DFT results

Si₂N₂O (110) in Cmc2₁ (thickness t = 18.8 Å) was studied in LDA, where its computed bandgap equals 3.73 eV.

Within PBE, Cs₂YAgF₆ in Fm3̄m is found to have a volume per atom of 20.7 Å^3/atom.

Within PET-OMat-S (machine-learned potential), a neutral lanthanum vacancy defect (Vac_La) in LaCuOS in P4/nmm (32-atom supercell, elemental reference states) is found to have a defect formation enthalpy ΔHf of 8.83 eV.

Within LAK, a neutral phosphorus vacancy defect (Vac_P) in Al₂NP in P3m1 ((0001) biaxial strain ε = -2% (indexed on the ordered crystal's axes), 36 atoms per cell) is found to have a total spin moment ms of the cell of 1 μ_B and a maximum site-projected spin moment of 0.137 μ_B.

Within SCAN, the (110) surface of zinc-blende GaSb in F-43m (8.8 Å film) is found to have an EA of 4.11 eV. Experimentally, the (110) surface of GaSb (F-43m) has an electron affinity of 4.06 eV (single crystal, (110) face, photoelectric threshold minus gap).

A neutral gallium-on-arsenic antisite (Ga_As) (site 4 of 5) in Ga₂Al₄PAs₅ in P3m1 (36 atoms per supercell) was studied in PBEsol, where its computed largest Eg near the Fermi energy equals 0.249 eV and its computed E_gap (HOMO-LUMO) equals 0.000 eV.

Within PBE, a film with its surfaces parallel to the (111) planes of TiH₂ (roughly 8 Å in thickness, outermost H sites occupied by Cl) is found to have a DOS within ~0.2 eV of EF of 0.426 states/eV per atom.

Within LDA, a substitutional magnesium impurity at the antimony site (Mg_Sb) in pyrargyrite (Ag₃SbS₃) (1-in-4 replacement) (remark: doubtful: it includes the strain energy of another functional's geometry) is found to have a substitution energy E_sub of -1.20 eV.

NaBi₃ (0001) in P6₃/mmc (thickness t = 11.2 Å) was studied in PBE+D3(BJ) (remark: doubtful: it includes the strain energy of another functional's geometry), where its specific surface energy equals 0.51 J/m².

Within PET-OMat-S (machine-learned potential), PdPtGeSi in Pmn2₁ is found to have a formation enthalpy of -0.53 eV atom⁻¹.

Ga₆N₂As₃Sb in Cm was studied in r2SCAN, where its DOS within ~0.4 eV of EF equals 0.100 states/eV per atom.

A substitutional fluorine impurity at the oxygen site (F_O) in TiO₂ in P3₁21 (1-in-18 replacement) was studied in r2SCAN, where its substitution energy E_sub equals 0.75 eV.

Sr₃Fe₂O₅ (010) in Immm (thickness t = 7.6 Å) was studied in SevenNet-0 (machine-learned potential), where its specific surface energy equals 0.84 J/m².

MnP-type PtSi was studied in SevenNet-l3i5 (machine-learned potential), where its formation enthalpy equals -0.68 eV atom⁻¹. Experimentally, PtSi (Pnma) has a formation enthalpy of -120 kJ/mol (298.15 K).

Within r²SCAN+D3(BJ), Hf₂Sn₂S₃Te₄Se in Pm is found to have a computed bandgap of 0.00 eV.

CdNi₂O₄ in Fd3̄m was studied in PBE, where its magnetic moment equals 0.29 Bohr magnetons per atom.

A sheet of Cr2I3Br3 was studied in r2SCAN, where its avg. NN distance rNN equals 2.604 Å, its thickness d from the bottommost to the topmost atom equals 2.997 Å, its lattice parameter a equals 6.713 Å and its mean separation ⟨d⟩ between iodine and its 2 closest neighbors equals 2.718 Å.

Within r2SCAN, the (11-20) surface of Zr3NbC4 in R-3m (4.9 Å film) is found to have an E_vac − EF of 3.55 eV.

KLiTa₂O₆ in C2 was studied in PBEsol, where its lattice parameter a equals 5.269 Å, its unit-cell edge length b equals 9.539 Å and its cell length c equals 5.482 Å.

Within PBE+D3(BJ), InSbTe₃ in R3m is found to have a lattice parameter a of 4.275 Å and a cell length c of 29.16 Å.

Within rev-vdW-DF2, MoVTe₄ in Pmma is found to have a formation enthalpy of -0.26 eV atom⁻¹.

The (11-20) surface of TaNbC in P3m1 (7.8 Å film) was studied in PET-OMAD-S (machine-learned potential), where its specific surface energy equals 3.33 J/m².

Within SevenNet-l3i5 (machine-learned potential), SnSe₂ in Fd3̄m is found to have an incompressibility of 28 GPa.

Ge substituting for In (next to 1 Ga and 3 S) in In3GaSe2S2 in P3m1 (16.7% Ge) was studied in PBE+D3(BJ) (remark: doubtful), where its total spin moment ms of the cell equals 0.260 μ_B and its maximum site-projected spin moment equals 0.054 μ_B.